When AgSc2PTe2 in R3m is calculated with r2SCAN+rVV10, the V/N is 24.7 Å³/atom.

When monoclinic Rb4CdO3 in #15 is calculated with r2SCAN, the V/N is 24.5 Å³/atom.

We ran r2SCAN on GaAs, doped with 10^18.5 cm⁻³ Zn, grown at 900 °C with anion share 0.66 and found that its base-10 logarithm of the hole concentration per cm³ is 18.50 and its dopant supersaturation is -1.15 eV.

We ran r2SCAN on ZnTe-based alloy (CdTe fraction: 10%, dopant: As, doping level: 10^18.2/cm³, growth temp.: 500 °C, anion share: 0.4) (remark: in holes, at the solubility limit) and found that its log₁₀(doping limit/cm⁻³) is 19.43.

When monoclinic Ra3CoScO6 in #7 is calculated with r2SCAN, the enthalpy of formation is -2.65 eV/atom.

When CsCl-type ScZn is calculated with r2SCAN, the V/N is 18.5 Å³/atom. Experimentally, ScZn (Pm-3m) has a volume of 18.80 Å³/atom (diffraction).

When KBaPt2 in Pmmn is calculated with PBE, the V/N is 31.6 Å³/atom.

We ran HSE06 on rhombohedral BaPd(BO3)2 in #148 and found that its calculated bandgap energy is 3.36 eV.